{"compound": "3R-tantalum diselenide", "system": "P = 6 GPa", "method": "HISS", "computed bandgap [eV]": 0.00, "experimental value": "TaSe2 (R3m) at ambient pressure: band gap = 0 eV (a metal, no gap)"}
{"compound": "triclinic Cu2TlAlSeS3", "space_group": "P1", "method": "GGA-PBEsol", "enthalpy of formation [eV/atom]": -0.50}
{"compound": "cubic CaZn", "space_group": "Pm-3m", "method": "HSE06 hybrid DFT", "cell volume per atom [Å³ per atom]": 25.6}
{"compound": "In2Ga2AsSbP2", "space_group": "Pm", "system": "at 2 GPa", "method": "HSE06 hybrid DFT", "lowest ω_opt(Γ) (< 0 if imaginary) [cm⁻¹]": 46.71}
{"compound": "cubic Ba2MgMoO6", "space_group": "Fm-3m", "method": "MS0", "computed bandgap [eV]": 2.46, "experimental value": "band gap = 2.7 eV (powder, diffuse reflectance)"}
{"compound": "trigonal HfMo4Se9Te", "space_group": "P3m1", "method": "r²SCAN+rVV10", "density of electronic states g(E) within roughly 0.4 eV on either side of the Fermi level [states/eV per atom]": 0.567}
{"compound": "cubic TiIrCoAl", "space_group": "F-43m", "system": "P = 16 GPa", "method": "MS-PBEl", "density of electronic states g(E) within roughly 0.2 eV on either side of the Fermi level [states/eV per atom]": 0.258, "average vF [10⁵ m/s]": 4.650, "near-EF spin polarization [%]": 100, "highest spin moment of any atom [μ_B]": 1.160}
{"compound": "YAu2Ge2", "space_group": "I4/mmm", "method": "OFR2", "enthalpy of formation [eV/atom]": -0.48}
{"compound": "orthorhombic Ge2Sn2SSe3", "space_group": "Pmm2", "method": "GGA-PBEsol", "computed bandgap [eV]": 0.00}
{"compound": "monoclinic Ag2BiAsO6", "space_group": "C2", "system": "[100] axis strained uniaxially by +2.4%", "method": "optPBE-vdW", "cell volume per atom [Å³ per atom]": 14.4}
{"compound": "alpha-AgGaO2", "space_group": "R-3m", "system": "-2% biaxial strain in the (0001) plane", "method": "DD-r²SCANH", "computed bandgap [eV]": 2.29, "experimental value": "unstrained AgGaO2 (3-layer polytype, R-3m): band gap = 2.5 eV (powder, diffuse reflectance)"}
{"compound": "cubic Rb2SiH6", "space_group": "Fm-3m", "method": "GGA-PBEsol", "static dielectric constant ε0": 5.9}